First-principles data

## MnP-type iridium monosilicide
vdW-DF-cx results
a: 5.542 Å
b-axis lattice constant: 3.255 Å
c: 6.266 Å
experiment: a = 5.558, b = 3.211, c = 6.273 Å (diffraction, on the paper's own axes)

## rock-salt KBr (Fm-3m)
MS2 results
a: 6.603 Å
experiment: a = 6.598 Å (fcc, 298 K)

## HgF (I4/mmm)
r2SCAN-L results
a: 3.708 Å
c: 11.029 Å
experiment: a = 3.67, c = 10.9 Å (D3_1 type)

## half-Heusler hafnium nickel tin (F-43m)
LDA results
a: 5.983 Å
experiment: a = 6.091 Å (powder XRD)

## lead monoxide (PbO) (P4/nmm)
HSEsol results
a: 3.935 Å
c: 5.220 Å
experiment: a = 3.97, c = 5 Å (PbO type)

## ilmenite nickel titanium oxide
r²SCAN results
a: 5.029 Å
c: 13.742 Å
experiment: a = 5.031, c = 13.788 Å (ilmenite, 298 K)

## gold (Au)
revTPSS results
a: 4.082 Å
experiment: a = 4.08 Å (fcc)

## KZn4(BO3)3 (P2/c)
rev-vdW-DF2 results
a: 6.902 Å
b-axis lattice constant: 5.019 Å
c: 12.514 Å
lattice parameter β: 92.54 degrees

## Ti5Ge3 (P63/mcm)
r2SCAN-L results
a: 7.550 Å
c: 5.200 Å
experiment: a = 7.56, c = 5.23 Å (D8_8)

## RbAuI3 (C2/m)
B3LYP results
remark: it relaxed far from the starting structure
a: 13.473 Å
b-axis lattice constant: 8.202 Å
c: 9.901 Å
lattice parameter β: 112.71 degrees
experiment: a = 13.447, b = 7.873, c = 8.767 Å (single crystal, 200 K, single-crystal X-ray diffraction, on the paper's own axes)

## paraelectric antimony sulfide iodide (Pnma)
rVV10 results
a: 8.650 Å
b-axis lattice constant: 4.150 Å
c: 10.388 Å
experiment: a = 8.52, b = 4.1, c = 10.13 Å (diffraction, on the paper's own axes)

## NiAs-type manganese arsenide
PBEsol results
a: 3.589 Å
c: 5.278 Å
experiment: a = 3.71, c = 5.691 Å (NiAs type, 293 K)